Computed values

Within rev-vdW-DF2, HfOI2 [R3m] is found to have a volume of 23.7 Å³/atom.
Within vdW-DF-cx, antifluorite magnesium methanide is found to have a volume of 13.9 Å³/atom.
Within HSE06, ThK4O4 [C2/m] is found to have a volume of 21.1 Å³/atom.
Within HSE06, RuMg6S6O2 [I4/mmm] is found to have a volume of 16.7 Å³/atom.
In3BN2P2 [P3m1] was studied in GGA-PBEsol, where its volume equals 16.7 Å³/atom.
Hf2RuPdP2 [P-4m2] was studied in B1WC, where its volume equals 17.1 Å³/atom.
Within GGA-PBEsol, hexagonal-diamond germanium (under biaxial strain of +4.5% in the (11-20) plane) is found to have a volume of 24.5 Å³/atom. As measured, unstrained Ge (Fd-3m) has a volume of 22.63 Å³/atom (diffraction).
Within PET-OMat-S (machine-learned potential), Pt6HfGe6 [P6/mmm] is found to have a volume of 17.0 Å³/atom.